First-principles data

titanium molybdenum tin boride Ti3Mo3Sn2B (P-62m), element: Sn | PBEsol, harmonic | Sn RMS thermal displacement per Cartesian direction at 298 K from PBEsol: 0.067 Å
Ra-Ba-Pt compound RaBaPt (R3m), wavelength: 633, thickness: 10 | r2SCAN meta-GGA | b* component in CIE L*a*b* color space: 14 | C* value in CIELAB colour space: 15 | fraction of incident solar radiation absorbed by a flat surface: 56 % | T_vis (daylight, 10 nm thick film): 55 % | bandwidth of hyperbolic dispersion: 0.00 eV | absolute reflectance anisotropy between polarizations at 633 nm: 2 points
potassium carbide KC3 (P-3m1) | DFT (PBEsol) | electron-phonon resistivity at 300 K: 10.8 μΩ cm
thorium iridium platinum boride ThIr2PtB2 (Cmmm) | r2SCAN+rVV10 | ΔEf: -0.69 eV atom⁻¹
SrPb2F6 (I4/mmm) | HSE06 hybrid DFT | calculated smallest direct band-gap energy Eg,dir: 6.08 eV
As2 Fe1 P2 (C2221) | DFT (PBE) | ρ_calc: 5.53 g/cm^3 | decomposition energy (negative if stable): 160 meV/atom | cohesion energy: 3.74 eV atom⁻¹
Ge1 Pb3 S4 (P-1) | r2SCAN meta-GGA | atomic volume: 25.8 Å³/atom
I3 K2 Sb4 Sr2 (I4/mmm) | optB86b-vdW | ρ_calc: 4.83 g/cm^3 | decomposition energy (negative if stable): 81 meV/atom | Fermi-level density of states: 0.26 per eV per atom
Ag1 Ga1 Se1 Te1 (Pmm2) | r2SCAN meta-GGA | net magnetic moment μ: 0.00 μB per atom
Ag-Bi compound AgBi2 (I4/mcm) | r2SCAN+rVV10 | largest intraband plasma frequency: 4.99 eV | plasma frequency ratio (largest/intermediate): 1.0
barium niobium oxide BaNb7O9 (P4/mmm) | r2SCAN, for the best-conducting or the mean polarisation (remark: above a zero of ε1 at 0.63 eV that is too damped to count) | lowest plasmon energy for the most conductive or the average polarisation: 13.33 eV
Cs2AgPdI5 (P4/mmm) | r2SCAN+rVV10, averaged at 300 K | average hole effective mass: 0.35 m_e
Br1 Ca2 H3 (P-3m1) | r2SCAN+rVV10 | me*: 0.69 m_e
ThOS (thorium oxysulfide) (P4/nmm) | HSE06 hybrid DFT | calculated band-gap energy: 2.02 eV; vs experiment: optical gap 2.22 eV (at an unstated temperature, by optical absorption, on a single crystal)
Ag1 As1 Se2 (R-3m) | r2SCAN+rVV10 | atomic volume: 21.1 Å³/atom; vs experiment: volume 22.54 Å³/atom (diffraction)
B1 Ga1 O4 Sn1 (P1) | HSE06 hybrid DFT | calculated band-gap energy: 3.78 eV